Calculated properties

Task: estimate the PET-MAD-S 1.6 (machine-learned potential) result for ordered RuSi0.5Ge0.5 in P-3m1, no. 164 (superlattice, 3/3 stacking).
Answer: bulk modulus 214 GPa

Q: What does PET-OMAD-S (machine-learned potential) give for BaSrO2 in P-6m2 (3 + 3 superlattice)?
A: The bulk modulus is 79 GPa.

Q: What does SevenNet-0 (machine-learned potential) give for galena (PbS) in Fm-3m, no. 225?
A: The bulk modulus is 50 GPa.
Experiment gives it a bulk modulus of 52.9 GPa.

Task: estimate the PET-OMAD-S (machine-learned potential) result for Y3PSbAs in P4/mmm (1 + 1 superlattice).
Answer: bulk modulus 75 GPa

Q: What does SevenNet-l3i5 (machine-learned potential) give for Sn3In2Sr2 in C2/m, no. 12?
A: The bulk modulus is 31 GPa.

Task: estimate the SevenNet-l3i5+D3(BJ) (machine-learned potential) result for VGaO4 in I-4, no. 82.
Answer: bulk modulus 9 GPa

Task: estimate the PBEsol result for Ga2Se2S in I41md, no. 109.
Answer: bulk modulus 27 GPa

Task: estimate the MACE-MPA-0 (machine-learned potential) result for Pt2B in Pnnm, no. 58.
Answer: bulk modulus 230 GPa

Task: estimate the PBEsol result for NiCoMo2 in I4/mmm, no. 139.
Answer: bulk modulus 269 GPa

Q: What does MACE-MPA-0 (machine-learned potential) give for GaGd3O in Pm-3m, no. 221?
A: The bulk modulus is 88 GPa.

Task: estimate the PET-OMat-S (machine-learned potential) result for Rh3Zn3Ti2 in R-3m, no. 166 (superlattice, 1/1 stacking).
Answer: bulk modulus 166 GPa

Task: estimate the r2SCAN result for GaCuCoRu in P4mm, no. 99.
Answer: bulk modulus 194 GPa

Q: What does EAM (force field) give for Ni4ZrMg in F-43m, no. 216?
A: The bulk modulus is 144 GPa.

Q: What does SevenNet-l3i5 (machine-learned potential) give for ZnY3Mg2 in P-3m1, no. 164?
A: The bulk modulus is 45 GPa.

Q: What does LDA give for FeCo2Ir2ZnGa2 in P4mm (1 + 1 superlattice)?
A: The bulk modulus is 246 GPa.

Q: What does HSE06+D3 give for SiSe2 in Ibam, no. 72?
A: The bulk modulus is 11 GPa.

Q: What does PET-OMat-S (machine-learned potential) give for Ir2CoNi in I-4m2?
A: The bulk modulus is 239 GPa.

Q: What does PET-OMat-S (machine-learned potential) give for GaAlZnLaGe in P4mm, no. 99 (superlattice, 1/1 stacking)?
A: The bulk modulus is 67 GPa.

Task: estimate the r2SCAN result for wurtzite CdS in P63mc, no. 186.
Answer: bulk modulus 61 GPa
In the lab, it shows a bulk modulus of 59 GPa (hexagonal, polycrystal, 293 K).

Task: estimate the PET-OMAD-S (machine-learned potential) result for ordered YSi1.5Ge1.5 in C2/m, no. 12 (superlattice, 2/2 stacking).
Answer: bulk modulus 86 GPa

Q: What does PBEsol give for AgCuPd3Sb in Pmmm, no. 47 (superlattice, 1/1 stacking)?
A: The bulk modulus is 160 GPa.

Task: estimate the rVV10 result for CdI2-type PdTe2.
Answer: bulk modulus 56 GPa
In the lab, it shows a bulk modulus of 62.9 GPa (trigonal layered CdI2-type, powder, 300 K, high-pressure XRD).

Task: estimate the PET-MAD-S 1.6 (machine-learned potential) result for AgAl in P-3m1, no. 164 (superlattice, 2/2 stacking).
Answer: bulk modulus 93 GPa

Q: What does MACE-MPA-0 (machine-learned potential) give for SnInTi6 in P21/m, no. 11 (superlattice, 2/2 stacking)?
A: The bulk modulus is 120 GPa.